DFT results

Na2O (sodium oxide) in Fm-3m, no. 225 / r2SCAN / mean atomic volume: 14 Å3/atom; vs experiment: volume = 14.25 Å³/atom (diffraction)
Ce6Si4S17 in P-1, no. 2 / LDA / mean atomic volume: 22 Å3/atom; vs experiment: volume = 23.41 Å³/atom (diffraction)
PbFeO(BO3) in Pnma, no. 62 / vdW-DF3-opt2 / mean atomic volume: 12 Å3/atom; vs experiment: volume = 12.43 Å³/atom (diffraction)
Ni2TaAl in Fm-3m / revPBE+D3 / mean atomic volume: 13 Å3/atom
CsCl-type thallium bromide in Pm-3m, no. 221 / OFR2 / mean atomic volume: 30 Å3/atom; vs experiment: volume = 31.52 Å³/atom (diffraction)
PbF2 in Fm-3m / BLYP / mean atomic volume: 19 Å3/atom; vs experiment: volume = 18.02 Å³/atom (diffraction)
Ca12Al14O33 (C12A7) in I-4, no. 82 / revTPSS / mean atomic volume: 15 Å3/atom
Na3MoO4Cl in P4/nmm, no. 129 / PBE0 / mean atomic volume: 17 Å3/atom; vs experiment: volume = 16.66 Å³/atom (296 K, diffraction)
Ga4SnS7 in Pc / r2SCAN / mean atomic volume: 23 Å3/atom; vs experiment: volume = 22.91 Å³/atom (293 K, diffraction)
CoCO3 (cobalt carbonate) in R-3c, no. 167 / revTPSS / mean atomic volume: 9 Å3/atom; vs experiment: volume = 9.37 Å³/atom (diffraction)
hexagonal chromium disilicide / HSEsol / mean atomic volume: 11 Å3/atom; vs experiment: volume = 12.02 Å³/atom (diffraction)
orthoferrite SmFeO3 in Pnma / r²SCAN+U / mean atomic volume: 12 Å3/atom; vs experiment: volume = 11.64 Å³/atom (296 K, diffraction)
monoclinic barium orthotitanate / LAK / mean atomic volume: 18 Å3/atom; vs experiment: volume = 17.65 Å³/atom (diffraction)
KPb2Cl5 (potassium lead chloride) in P21/c, no. 14 / revTPSS (remark: it relaxed far from the starting structure) / mean atomic volume: 28 Å3/atom; vs experiment: volume = 27.44 Å³/atom (diffraction)
Ruddlesden–Popper Sr3Ti2O7 in I4/mmm, no. 139 / r²SCAN0 / mean atomic volume: 13 Å3/atom; vs experiment: volume = 12.92 Å³/atom (diffraction)
BaMgF4 in Cmc21 / rev-vdW-DF2 / mean atomic volume: 15 Å3/atom; vs experiment: volume = 14.50 Å³/atom (200 K, diffraction)
CsCuZrS3 in Cmcm, no. 63 / revPBE+D3 / mean atomic volume: 23 Å3/atom
ilmenite-type sodium bismuthate / PBE+D3 / mean atomic volume: 14 Å3/atom; vs experiment: volume = 14.30 Å³/atom (diffraction)
CsCl-type thallium chloride / r²SCAN+D4 / mean atomic volume: 28 Å3/atom; vs experiment: volume = 29.68 Å³/atom (diffraction)
gupeiite (triiron silicide) / revPBE+D3 / mean atomic volume: 11 Å3/atom; vs experiment: volume = 11.24 Å³/atom (diffraction)
titanite-type CaSi2O5 in C2/c, no. 15 / revPBE / mean atomic volume: 11 Å3/atom; vs experiment: volume = 10.00 Å³/atom (diffraction)
CeAl2 in Fd-3m / SCAN / mean atomic volume: 21 Å3/atom; vs experiment: volume = 21.74 Å³/atom (diffraction)
rock-salt PbTe in Fm-3m, on the r2SCAN+rVV10 structure / AFQMC (remark: in a supercell of 8 atoms, carried to the infinite crystal by the RPA) / mean atomic volume: 34 Å3/atom; vs experiment: volume = 33.61 Å³/atom (298 K, diffraction)
AuSe (gold monoselenide) in C2/m, no. 12 / LAK / mean atomic volume: 27 Å3/atom; vs experiment: volume = 23.02 Å³/atom (diffraction)
YGa in Cmcm, no. 63 / r2SCAN / mean atomic volume: 24 Å3/atom; vs experiment: volume = 23.79 Å³/atom (diffraction)
KAg2SbS3 in P-1, no. 2 / RPBE / mean atomic volume: 28 Å3/atom; vs experiment: volume = 24.70 Å³/atom (293 K, diffraction)
Li2In2SiSe6 in Cc, no. 9 / rev-vdW-DF2 / mean atomic volume: 25 Å3/atom; vs experiment: volume = 25.07 Å³/atom (296 K, diffraction)
C14 ScFe2 in P63/mmc / PBE / mean atomic volume: 14 Å3/atom; vs experiment: ScFe2 (Fd-3m): volume = 14.53 Å³/atom (diffraction)
VAu2 in Cmcm, no. 63 / optB88-vdW / mean atomic volume: 17 Å3/atom; vs experiment: volume = 15.93 Å³/atom (diffraction)
vacancy-ordered double perovskite Cs2SnBr6 in Fm-3m / rVV10 / mean atomic volume: 35 Å3/atom
AgAlTe2 in I-42d / SCAN / mean atomic volume: 30 Å3/atom; vs experiment: volume = 29.31 Å³/atom (diffraction)
Cs2HgSn3Se8 in P212121, no. 19 / HSE06 / mean atomic volume: 37 Å3/atom; vs experiment: volume = 33.20 Å³/atom (293 K, diffraction)